Simulation summary

compound & space group & system & theory & remark & result & measured \\
\hline
Ti3NiS6 & R-3 & +1.6% biaxial strain in the (0001) plane & r2SCAN & - & N(E) within ~0.2 eV of EF 0.350 states/eV per atom; E_strain 4.563 meV/atom; average in-plane stress (σxx + σyy)/2 (tensile > 0) 2.868 GPa & - \\
molybdenum ditelluride (MoTe₂) & P2₁/m & - & r²SCAN+D3(BJ) & - & lattice parameter a 6.321 Å; b-axis lattice constant 3.494 Å; theoretical density 7.556 g/cm^3; mean NN distance 2.733 Å; β (conventional cell) 93.11 °; shortest Te–neighbor distance in the first coordination shell 2.696 Å & a = 6.339, b = 3.466, c = 13.844 Å (1T' monoclinic, X-ray diffraction, on the paper's own axes), density = 7.67 g/cm³ (β, monoclinic) \\
Pd₂PtCo₅ & Cmmm & - & r2SCAN & - & theoretical density 11.47 g/cm^3; mean NN distance 2.583 Å; lattice parameter a 7.367 Å; b-axis lattice constant 7.451 Å; c-axis length 3.708 Å; ⟨d⟩ from the Co site to its 12 NNs 2.616 Å & - \\
Ti₂Cu₃Ru & Cmmm & - & BLYP & doubtful: it includes the strain energy of another functional's geometry & formation energy -0.12 eV/atom & - \\
FeV₂Si₂ & P4/mbm & - & PBEsol & - & volume 12.3 Å3/atom & - \\
CoMn₂TiO₆ & R3 & - & HSE06 & - & formation energy -2.19 eV/atom & - \\
KAu₂PO₄ & I4̄2m & - & r2SCAN & - & formation energy -1.30 eV/atom & - \\
HgInAsSe & R3m & - & LDA & doubtful: it includes the strain energy of another functional's geometry & formation energy -0.21 eV/atom & - \\
Rb₃KCu₂Sb₂ & Pm & - & PET-MAD-S 1.6+D3(BJ) (machine-learned potential) & doubtful: it relaxed to a cell whose proportions differ from the given one's by over 8% & volume 33.8 Å3/atom & - \\
Ba5Si & P4/mmm & - & r2SCAN & - & elastic stiffness coefficient c33 16.16 GPa; elastic stiffness coefficient c44 6.07 GPa; Poisson's ratio (Hill) 0.326; polycrystalline longitudinal sound velocity 2.202 km/s; polycrystalline shear wave velocity 1.120 km/s; Debye temperature from elastic constants 99.26 K & - \\
CaIrO3-type ferric oxide & - & -0.8% biaxial strain in the (001) plane & r2SCAN & - & calculated E_gap 0.00 eV & unstrained Fe2O3 (α, R-3c): band gap = 2.2 eV (pure) \\
TaMoSi₂C₄ & P3m1 & - & MS-PBEl & doubtful: it includes the strain energy of another functional's geometry & formation energy 0.17 eV/atom & - \\
InGaAl₄Se₆ & Cm & +1.12% shear strain between [010] and [001] & r²SCAN+D3(BJ) & - & E_strain 0.075 meV/atom; shear stress τ 0.084 GPa & - \\
CsPH & P1 & - & r2SCAN & - & hole eff. mass (directional harmonic avg.) 2.738 m_0; G_VRH 3.02 GPa; Young's modulus E in the Hill approximation 8.24 GPa; Poisson's ratio (Hill) 0.366; polycrystalline longitudinal sound velocity 2.260 km/s & - \\
HfCoGe & Pnma & +0.5% uniaxial strain along [010] & PBEsol & - & N(E) within ~0.4 eV of EF 0.704 states/eV per atom; E_strain 0.214 meV/atom; uniaxial stress (tension positive) 0.904 GPa & - \\
CdPb₄S₄Se & R3m & +1.5% uniaxial strain along [11-20] & r2SCAN & - & mean strain normal to the load axis -0.499 % & - \\